{"compound": "NbMoCo3Al3", "space_group": "Pmm2", "method": "DFT-r2SCAN", "density of states within about 0.2 eV of the Fermi energy [states/eV per atom]": 0.518, "spin polarization near EF [%]": 19.23, "max. atomic spin moment ms [Bohr magnetons]": 1.889}
{"compound": "SnV2S5Te", "space_group": "P3m1", "system": "+0.5% biaxial strain in the (0001) plane", "method": "vdW-DF2", "calculated band gap [eV]": 0.00}
{"compound": "gamma-N", "method": "PBEsol+D3(BJ)", "calculated band gap [eV]": 6.49, "experimental value": "N2 (Pa-3): optical gap = 8.5 eV (film, 6 K, VUV absorption)"}
{"compound": "monoclinic YLuH2O2S2", "space_group": "Pm", "system": "+1.2% biaxial strain in the (001) plane", "method": "DFT-r2SCAN", "longest O–X distance (X = first-shell neighbor) [Å]": 0.973, "out-of-plane strain ε⊥ for the (001) orientation [%]": -0.951}
{"compound": "cubic RbNaCu2H4", "space_group": "F-43m", "method": "DFT (LDA)", "calculated direct band gap [eV]": 2.138}
{"compound": "orthorhombic La3FeAl2O9", "space_group": "Cmmm", "system": "-1.6% uniaxial strain along [010]", "method": "AM05", "magnetic moment per atom [Bohr magnetons per atom]": 0.28}
{"compound": "monoclinic Ta6O", "space_group": "C2/m", "system": "at 6 GPa", "method": "DFT-r2SCAN", "density of states within about 0.4 eV of the Fermi energy [states/eV per atom]": 0.576}
{"compound": "monoclinic Si2HCl5", "space_group": "P21/c", "system": "at 0.5 GPa", "method": "r2SCAN+D3(BJ)", "unit-cell parameter a [Å]": 7.047, "unit cell dimension b [Å]": 12.21, "unit-cell parameter c [Å]": 9.585, "density [g/cm3]": 1.973, "⟨dNN⟩ [Å]": 1.896, "minimum first-shell coordination distance d_min of Cl [Å]": 2.034}
{"compound": "monoclinic BaPbHgO2Br2", "space_group": "Cm", "method": "DFT (LDA)", "CBM effective mass [m_0]": 0.70}
{"compound": "orthorhombic Hf2NbAl", "space_group": "Cmcm", "system": "-2% uniaxial strain along [001]", "method": "DFT-PBEsol", "cell volume per atom [Å3/atom]": 18.7}
{"compound": "orthorhombic RbHg2GaTe4", "space_group": "I222", "system": "on the lattice of RbHg2InTe4", "method": "DFT-r2SCAN", "⟨dNN⟩ [Å]": 2.823, "Ga-site bond length averaged over the 4 nearest neighbours [Å]": 2.657}
{"compound": "tetragonal RbCaCl3", "space_group": "P4/mbm", "system": "on the lattice of RbSrCl3", "method": "rSCAN", "calculated band gap [eV]": 5.36}
{"compound": "GdNb2Al4", "space_group": "I4/mmm", "method": "DFT-PBEsol", "cell volume per atom [Å3/atom]": 18.3}
{"compound": "orthorhombic PdNi3", "space_group": "Imm2", "system": "spins ferromagnetic", "method": "DFT-PBEsol", "ΔEf [eV atom⁻¹]": 0.08}
{"compound": "LaPtAuAl2", "space_group": "P4/nmm", "system": "on the lattice of LaPtAuGa2", "method": "DFT-PBEsol", "⟨dNN⟩ [Å]": 2.674, "avg. 1NN shell distance (Al site) [Å]": 2.556}
{"compound": "α-O", "system": "started as C2/c", "method": "HSE06+D3", "cell volume per atom [Å3/atom]": 18.7}
{"compound": "rhombohedral CsLuCl2Br2", "space_group": "R3m", "system": "at 2 GPa", "method": "AM05", "calculated band gap [eV]": 4.26}
{"compound": "cubic NaYCo4O8", "space_group": "F-43m", "system": "-1% biaxial strain in the (001) plane", "method": "DFT-r2SCAN", "remark": "doubtful", "hole conductivity effective mass (directional harmonic mean) [m_0]": 6.706}
{"compound": "orthorhombic CdCu2ZnO4", "space_group": "Pmmm", "method": "rev-vdW-DF2", "density [g/cm3]": 6.269, "⟨dNN⟩ [Å]": 2.018, "unit-cell parameter a [Å]": 3.202, "unit cell dimension b [Å]": 5.520, "unit-cell parameter c [Å]": 5.529, "Cd-site bond length averaged over the 8 nearest neighbours [Å]": 2.520}
{"compound": "tetragonal In2GaP3", "space_group": "P-4m2", "method": "DFT-HSE06", "density [g/cm3]": 4.553, "⟨dNN⟩ [Å]": 2.472, "unit-cell parameter a [Å]": 4.062, "unit-cell parameter c [Å]": 17.34, "P-site bond length averaged over the 4 nearest neighbours [Å]": 2.494}
{"compound": "cubic Ta3Ni", "space_group": "Pm-3n", "method": "DFT-PBEsol", "density of states within about 0.2 eV of the Fermi energy [states/eV per atom]": 0.987, "Voigt–Reuss–Hill shear modulus [GPa]": 102.8, "Young's modulus (Voigt–Reuss–Hill average) [GPa]": 266.5, "C11 [GPa]": 437.2, "C12 [GPa]": 108.8, "C44 [GPa]": 74.38}
{"compound": "Bi2TeI", "space_group": "R-3m", "system": "-1.6% biaxial strain in the (0001) plane", "method": "rev-vdW-DF2", "cell volume per atom [Å3/atom]": 37.5}
{"compound": "hexagonal VS2", "space_group": "P-6m2", "method": "HSE06+D3(BJ)", "magnetic moment per atom [Bohr magnetons per atom]": 0.33}
{"compound": "orthorhombic CaCu4SbAs", "space_group": "Cmmm", "system": "at 3 GPa", "method": "PBEsol+SOC", "density of states within about 0.4 eV of the Fermi energy [states/eV per atom]": 0.249}
{"compound": "tetragonal YPd6Sb", "space_group": "P4/mmm", "system": "+2.4% uniaxial strain along [001]", "method": "DFT-PBEsol", "cell volume per atom [Å3/atom]": 16.3}
{"compound": "cubic LiHfRhGe", "space_group": "F-43m", "method": "WC", "remark": "doubtful", "hole conductivity effective mass (directional harmonic mean) [m_0]": 0.633}
{"compound": "trigonal AgPtB", "space_group": "P-3m1", "system": "-3% uniaxial strain along [11-20]", "method": "DFT-PBEsol", "energy difference ΔE with respect to the unstrained lattice [meV atom⁻¹]": 1.483, "σ_uniaxial (tensile > 0) [GPa]": -2.005}
{"compound": "trigonal Ti3S4SeTe", "space_group": "P3m1", "system": "at 4 GPa", "method": "GFN1-xTB (tight binding)", "remark": "doubtful: it relaxed to a cell whose proportions differ from the given one's by over 8%", "density of states within about 0.2 eV of the Fermi energy [states/eV per atom]": 1.688}
{"compound": "MgCd2Zn2O5", "space_group": "C2221", "method": "DFT-PBEsol", "optical transition energy (median) [eV]": 4.318, "E − E(I-4m2 ordering) [meV atom⁻¹]": -3.765}
{"compound": "KHgF3", "space_group": "Pm-3m", "method": "DFT-PBEsol", "cell volume per atom [Å3/atom]": 18.4, "experimental value": "KHgF3 (Cmmm): volume = 17.15 Å³/atom (diffraction)"}
{"compound": "tetragonal Cu2In", "space_group": "I4/mmm", "method": "AM05", "density of states within about 0.2 eV of the Fermi energy [states/eV per atom]": 0.221, "mean carrier speed at the Fermi energy [10⁵ m/s]": 12.04, "ΔE (vs. P63/mmc phase) [meV atom⁻¹]": -32.46}
{"compound": "monoclinic TiSeS4", "space_group": "P2/m", "system": "-2.4% biaxial strain in the (100) plane", "method": "r2SCAN0", "calculated direct band gap [eV]": 1.779, "optical transition energy (median) [eV]": 3.956}